Calculated properties

- lutetium carbide Lu₃C₂ (space group P-3m1): DFT-r2SCAN calculated band gap 0.00 eV
- TeAsI (space group C2/m): rev-vdW-DF2 calculated band gap 0.52 eV
- InTe (space group C2/m): HSE06@PBE calculated band gap 1.24 eV [experiment: InTe (tetragonal TlSe-type, I4/mcm): band gap = 0.4 eV (77 K, scanning tunnelling spectroscopy)]
- C₆H₈I₄Hg₂N₂ (space group P-1), at 4 gigapascals: HSE06+D3 calculated band gap 2.65 eV